{"formula": "Zr2Pt2S3Se5", "sg": "Pm", "xc": "r²SCAN+rVV10", "lattice constant a [Å]": 6.387, "lattice constant b [Å]": 3.689, "lattice constant c [Å]": 11.44, "density [g/cm³]": 6.555, "mean distance to the nearest neighbour [Å]": 2.533, "β of the conventional cell [°]": 90.03}
{"formula": "SbSe2", "case": "substitutional bismuth impurity at the antimony site in a sheet, substitution level 1/12", "xc": "DFT (r2SCAN)", "lattice constant a [Å]": 3.879, "height between the outermost atoms [Å]": 3.334, "mean distance from the doped site to its 6 nearest neighbours [Å]": 2.913, "change in area per atom [%]": 0.901}
{"formula": "cubic Co3Si7", "sg": "Im-3m, no. 229", "case": "substitutional gallium impurity at the silicon site (4-fold site), substitution level 1/28", "xc": "DFT (r2SCAN)", "lattice constant a [Å]": 7.923, "mean distance from the doped site to its 4 nearest neighbours [Å]": 2.411, "change in volume per atom [%]": 0.520}
{"formula": "rhombohedral RuPtAl4", "sg": "R-3m, no. 166", "xc": "DFT (r2SCAN)", "lattice constant a [Å]": 4.138, "lattice constant c [Å]": 20.46, "density [g/cm³]": 6.635, "mean distance to the nearest neighbour [Å]": 2.517, "shortest distance between two atoms [Å]": 2.502}
{"formula": "tetragonal MgNi2O4", "sg": "I41/amd, no. 141", "case": "substitutional calcium impurity at the magnesium site, substitution level 1/4", "xc": "DFT (r2SCAN)", "lattice constant a [Å]": 5.625, "lattice constant c [Å]": 9.052, "mean distance from the doped site to its 4 nearest neighbours [Å]": 2.144, "change in volume per atom [%]": 3.394}
{"formula": "tetragonal Ca5In", "sg": "P4/mmm, no. 123", "xc": "DFT (r2SCAN)", "lattice constant a [Å]": 3.894, "lattice constant c [Å]": 15.07}
{"formula": "β-digallium triselenide", "measured": "a = 6.66 Å (diffraction structure determination, on the paper's own axes)", "xc": "DFT (r2SCAN)", "lattice constant a [Å]": 6.721, "lattice constant b [Å]": 11.82, "lattice constant c [Å]": 6.691}
{"formula": "tetragonal TaRu2In", "sg": "P4/mmm, no. 123", "case": "substitutional thallium impurity at the indium site, substitution level 1/8", "xc": "DFT (r2SCAN)", "lattice constant a [Å]": 3.186, "lattice constant c [Å]": 6.362, "mean distance from the doped site to its 14 nearest neighbours [Å]": 2.991, "change in volume per atom [%]": 0.380}
{"formula": "monoclinic TaCrB2", "sg": "Pm, no. 6", "xc": "DFT (r2SCAN)", "lattice constant a [Å]": 3.133, "lattice constant b [Å]": 3.033, "lattice constant c [Å]": 4.426, "density [g/cm³]": 10.75, "mean distance to the nearest neighbour [Å]": 2.045, "mean distance from Ta to its 7 nearest neighbours [Å]": 2.340}
{"formula": "tetragonal lithia", "sg": "P42/mnm, no. 136", "case": "substitutional nitrogen impurity at the oxygen site, substitution level 1/8", "xc": "hybrid DFT (HSE06)", "lattice constant a [Å]": 4.334, "lattice constant c [Å]": 3.037, "mean distance from the doped site to its 6 nearest neighbours [Å]": 1.981, "change in volume per atom [%]": 2.458}
{"formula": "zircon scandium vanadate", "case": "substitutional lead impurity at the scandium site, substitution level 1/6", "xc": "DFT (r2SCAN)", "lattice constant a [Å]": 6.849, "lattice constant c [Å]": 6.171, "mean distance from the doped site to its 8 nearest neighbours [Å]": 2.365, "change in volume per atom [%]": 2.954}
{"formula": "tetragonal MgAuSb", "sg": "I-4m2, no. 119", "case": "substitutional silicon impurity at the antimony site, biaxial ε_∥ = -2% on (001), doping level 1/8", "xc": "DFT (PBEsol)", "lattice constant a [Å]": 4.470, "lattice constant c [Å]": 6.491, "mean distance from the doped site to its 4 nearest neighbours [Å]": 2.574, "change in volume per atom [%]": -1.949}
{"formula": "monoclinic ordered In0.5Ga1.5NAs", "sg": "Cm, no. 8", "xc": "DFT (r2SCAN)", "lattice constant a [Å]": 13.97, "lattice constant b [Å]": 3.619, "lattice constant c [Å]": 6.351, "density [g/cm³]": 5.822, "mean distance to the nearest neighbour [Å]": 2.153, "β of the conventional cell [°]": 116.9}
{"formula": "cubic K2HfPoO6", "sg": "Fm-3m, no. 225", "case": "substitutional niobium impurity at the hafnium site, substitution level 1/4", "xc": "DFT (r2SCAN)", "lattice constant a [Å]": 8.220, "mean distance from the doped site to its 6 nearest neighbours [Å]": 1.992, "change in volume per atom [%]": 0.453}
{"formula": "Hf2Au8Zn", "sg": "C2/m", "xc": "DFT (r2SCAN)", "lattice constant a [Å]": 8.112, "lattice constant b [Å]": 12.73, "lattice constant c [Å]": 4.721}
{"formula": "ZnLuAlSeTe3", "sg": "P1", "xc": "hybrid DFT (HSE06)", "lattice constant a [Å]": 5.949, "lattice constant b [Å]": 5.983, "lattice constant c [Å]": 7.660, "density [g/cm³]": 5.273, "mean distance to the nearest neighbour [Å]": 2.562, "mean distance from Al to its 4 nearest neighbours [Å]": 2.575}
{"formula": "Cu2ZnSnSe4", "sg": "I-42m", "case": "Sb substituting for Sn, 1 in 4", "xc": "DFT (r2SCAN)", "lattice constant a [Å]": 5.709, "lattice constant c [Å]": 11.42, "mean distance from the doped site to its 4 nearest neighbours [Å]": 2.682, "change in volume per atom [%]": 0.664}
{"formula": "rhombohedral Nb3Mo3PtAl", "sg": "R3, no. 146", "case": "substitutional zinc impurity at the aluminum site, substitution level 1/4", "xc": "DFT (r2SCAN)", "lattice constant a [Å]": 7.182, "lattice constant c [Å]": 8.736, "mean distance from the doped site to its 12 nearest neighbours [Å]": 2.833, "change in volume per atom [%]": -0.173}
{"formula": "triclinic Sn2Ge5", "sg": "P1, no. 1", "xc": "DFT (r2SCAN)", "lattice constant a [Å]": 4.199, "lattice constant b [Å]": 9.390, "lattice constant c [Å]": 10.28}
{"formula": "monoclinic ordered Ga0.5Al0.5Sb0.5As0.5", "sg": "Cm, no. 8", "xc": "DFT (PBEsol)", "lattice constant a [Å]": 7.223, "lattice constant b [Å]": 4.170, "lattice constant c [Å]": 7.241, "density [g/cm³]": 4.737, "mean distance to the nearest neighbour [Å]": 2.507, "mean distance from Sb to its 4 nearest neighbours [Å]": 2.612}
{"formula": "cubic V3Ga2N", "sg": "P4132, no. 213", "case": "substitutional boron impurity at the nitrogen site, substitution level 1/4", "xc": "DFT (r2SCAN)", "lattice constant a [Å]": 6.591, "mean distance from the doped site to its 6 nearest neighbours [Å]": 2.133, "change in volume per atom [%]": 1.543}
{"formula": "tetragonal CrPd14Te", "sg": "P4/mmm, no. 123", "xc": "DFT (r2SCAN)", "lattice constant a [Å]": 5.588, "lattice constant c [Å]": 7.816}
{"formula": "trigonal Ni5Cu3In4", "sg": "P3m1, no. 156", "case": "substitutional palladium impurity at the copper site (next to 5 In and 9 Ni), substitution level 1/9", "xc": "DFT (r2SCAN)", "lattice constant a [Å]": 4.270, "lattice constant c [Å]": 10.62, "mean distance from the doped site to its 14 nearest neighbours [Å]": 2.824, "change in volume per atom [%]": 0.755}
{"formula": "rhombohedral La2PbSnO6", "sg": "R3, no. 146", "case": "substitutional nitrogen impurity at the oxygen site (3-fold site), substitution level 1/24", "xc": "DFT (r2SCAN)", "lattice constant a [Å]": 6.032, "lattice constant c [Å]": 15.27, "mean distance from the doped site to its nearest neighbour [Å]": 2.130, "change in volume per atom [%]": -1.306}
{"formula": "InGa3Te2Se2", "sg": "R3m", "case": "Cd substituting for Ga (next to 1 Ga and 3 Se), 1 in 12", "xc": "r²SCAN+D3(BJ)", "lattice constant a [Å]": 4.012, "lattice constant c [Å]": 49.22, "mean distance from the doped site to its 4 nearest neighbours [Å]": 2.629, "change in volume per atom [%]": 0.097}
{"formula": "SrAu2Ag2", "sg": "I4/mmm", "xc": "DFT (PBEsol)", "lattice constant a [Å]": 4.111, "lattice constant c [Å]": 12.91, "density [g/cm³]": 10.61, "mean distance to the nearest neighbour [Å]": 2.831, "shortest distance between two atoms [Å]": 2.687}
{"formula": "gamma-InSe", "sg": "R3m", "case": "Pd substituting for In (site 2 of 2), 1 in 14", "xc": "r²SCAN+D3(BJ)", "lattice constant a [Å]": 4.039, "lattice constant c [Å]": 24.82, "mean distance from the doped site to its 4 nearest neighbours [Å]": 2.507, "change in volume per atom [%]": -1.147}
{"formula": "CaWO4", "sg": "I41/a", "measured": "a = 5.23, c = 11.35 Å (scheelite), density = 6.1 g/cm³ (scheelite, synthetic)", "xc": "DFT (r2SCAN)", "lattice constant a [Å]": 5.258, "lattice constant c [Å]": 11.36, "density [g/cm³]": 6.088, "mean distance to the nearest neighbour [Å]": 1.906, "mean distance from Ca to its 8 nearest neighbours [Å]": 2.457}
{"formula": "monoclinic ordered Sr0.75Ca0.25HfO3", "sg": "Pm, no. 6", "xc": "hybrid DFT (HSE06)", "lattice constant a [Å]": 5.715, "lattice constant b [Å]": 8.123, "lattice constant c [Å]": 5.786}
{"formula": "stannite-type Cu2CdGeTe4", "case": "substitutional calcium impurity at the copper site, substitution level 1/8", "xc": "DFT (r2SCAN)", "lattice constant a [Å]": 6.265, "lattice constant c [Å]": 12.22, "mean distance from the doped site to its 4 nearest neighbours [Å]": 2.980, "change in volume per atom [%]": 4.575}
{"formula": "cubic nickel(II) oxide", "sg": "Fm-3m, no. 225", "case": "substitutional gold impurity at the nickel site, with 6.25% gold", "xc": "DFT (r2SCAN)", "remark": "not the ground state", "lattice constant a [Å]": 4.227, "mean distance from the doped site to its 6 nearest neighbours [Å]": 2.295, "change in volume per atom [%]": 2.741}
{"formula": "tetragonal AgHg2GaS4", "sg": "I-42m, no. 121", "case": "substitutional cadmium impurity at the silver site, substitution level 1/4", "xc": "DFT (r2SCAN)", "lattice constant a [Å]": 5.840, "lattice constant c [Å]": 11.33, "mean distance from the doped site to its 4 nearest neighbours [Å]": 2.591, "change in volume per atom [%]": 1.613}